DFT results

anisotropic Eliashberg theory in PBEsol run on orthorhombic AlGaSr2Si2 (space group Pmm2) finished: anisotropic Eliashberg Tc = 6.2 K
r²SCAN+rVV10 run on Zr2N2Se (space group P63/mmc) finished: static dielectric constant ε0 = 22.4
r²SCAN run on LiClO4 (space group Pnma) finished: formation energy per atom = -0.65 eV per atom; vs experimental value: formation enthalpy = -380.7 kJ/mol (298 K)
r²SCAN+rVV10 run on monoclinic CsGeSe3 (space group C2/c) finished: calculated Eg (direct) = 1.45 eV
GGA-PBE run on cubic BiF3 (space group Fm-3m) finished: ρ = 9.12 g/cc, E_hull (compound itself excluded from the hull) = 269 meV atom⁻¹, cohesion energy = 3.65 eV per atom; vs experimental value: density = 8.3 g/cm³ (cubic, 298 K); BiF3 (phase not stated): cohesive energy = 3.47 eV per atom (heats of formation)
r²SCAN+rVV10 run on tetragonal Bi4Na5 (space group I4/mmm) finished: magnetization M = 0.00 μB per atom
r²SCAN+rVV10 run on tetragonal InMg3S4 (space group P4/mmm) finished: spectral width of the transparent region above the lowest plasmon frequency = 1.83 eV, hyperbolic bandwidth = 1.40 eV, C* value in CIELAB colour space = 10, color coordinate L* = 42, a* (CIE 1976 L*a*b*) = -5, b* component in CIE L*a*b* color space = -9
r²SCAN+rVV10 run on trigonal Bi2Mg2Sr (space group P-3m1) finished: atomic volume = 31.6 Å^3/atom
r²SCAN run on rhombohedral ZnCsCl3 (space group R3m) finished: ρ = 3.36 g/cc, E_hull (compound itself excluded from the hull) = 63 meV atom⁻¹, cohesion energy = 2.95 eV per atom
HSE run on K4HfTe3Br2 (space group Cmcm) finished: HSE06 band gap = 1.10 eV
GGA-PBE run on YAl2Ge2 (space group P-3m1) finished: atomic volume = 21.1 Å^3/atom; vs experimental value: volume = 20.52 Å³/atom (diffraction)
r²SCAN run on orthorhombic Ge3SeS2 (space group Pnma) finished: magnetization M = 0.00 μB per atom